First-principles data

| formula | space group | system | method | remark | theoretical band gap [eV] | measured |
|---|---|---|---|---|---|---|
| Ba(IO3)2·H2O | C2/c | - | HSE | - | 5.3 | - |
| perovskite LaRhO3 | - | r2SCAN-optimized structure | r2SCAN with its own U and V | - | 2.7 | band gap 1.35 eV |
| GdAlO3 perovskite | Pnma | - | HSE06+D3 | - | 6.9 | optical gap 7.08 eV (host exciton energy) |
| Sm2Mn3Sb4S12 | C2/m | - | LAK | 4f levels left out | 1.7 | optical gap 1.5 eV |
| powellite (CaMoO4) | - | r2SCAN-optimized structure | evGW0 | - | 6.0 | band gap 4.5 eV (tetragonal scheelite, single crystal, optical absorption) |
| Mg4Nb2O9 | P-3c1 | - | HSE | - | 5.4 | - |
| Ba6Al4(B6O13)(B6O14)(BO3)2 | P-1 | r2SCAN-optimized structure | an optimally tuned hybrid with spin-orbit coupling | - | 8.1 | - |
| HoNiSb | F-43m | on the r2SCAN structure | HISS | 4f levels left out | 0.4 | band gap 0.15 eV (thermal activation gap) |
| CsTa3O6(SeO3)2 | P-3m1 | - | rVV10 | - | 2.5 | - |
| ilmenite NaBiO3 | R-3 | on the r2SCAN structure | CAM-B3LYP | - | 5.4 | band gap 2.6 eV |
| PbBiO2Cl | Cmcm | - | B3LYP | - | 3.7 | optical gap 2.45 eV (at an unstated temperature, by diffuse reflectance, on a powder) |
| NdScO3 | Pnma | - | vdW-DF-cx | 4f levels left out | 4.4 | NdScO3 (Pnma): band gap 5.52 eV (film, ellipsometry) |
| ZrSe3 | P21/m | - | OFR2 | - | 0.4 | optical gap 1.1 eV (for indirect transitions, at room temperature, from a Tauc plot of absorption, on a single crystal) |
| scheelite SrWO4 | - | r2SCAN-optimized structure | HSE06 with spin-orbit coupling | - | 6.0 | - |
| marcasite-type OsAs2 | - | r2SCAN-optimized structure | HSE | - | 1.3 | optical gap 0.9 eV (300 K, direct) |
| NH4Cl phase III | - | - | r2SCANh | - | 6.5 | - |